Formula & Space group & Functional & Result & measured \\
\hline
yttrium osmium boride (Y₃Os₈B₆) & Fmmm, #69 & r²SCAN & crystal density 13.35 g/cc; ΔE vs. competing phases 60 meV per atom; E_coh 7.15 eV/atom; total density of states (TDOS) at EF 0.63 per eV per atom & - \\
sodium palladium aluminum oxide (NaPd₂AlO₆) & C2, #5 & r²SCAN+rVV10 & cell volume per atom 12.4 Å^3/atom & - \\
rubidium lithium iron oxide (RbLiFe₂O₄) & P-62c, #190 & r²SCAN & cell volume per atom 15.6 Å^3/atom & - \\
Na₂(OH)I & C2/m, #12 & GGA-PBE & crystal density 2.43 g/cc; E_coh 3.06 eV/atom & - \\
cesium lanthanum vanadium oxide (Cs₃LaV₂O₈) & P-3m1, #164 & r²SCAN+rVV10 & cell volume per atom 19.7 Å^3/atom & - \\
orthorhombic Ca₃AsN & - & r²SCAN & cell volume per atom 21.3 Å^3/atom & volume = 21.54 Å³/atom (diffraction) \\
InAlS3 & R3c & r²SCAN & crystal density 4.05 g/cc; ΔE vs. competing phases 70 meV per atom; E_coh 3.92 eV/atom & - \\
lithium manganese rhenium oxide (LiMnRe₃O₁₂) & P1, #1 & r²SCAN+U & E_form -1.99 eV/atom & - \\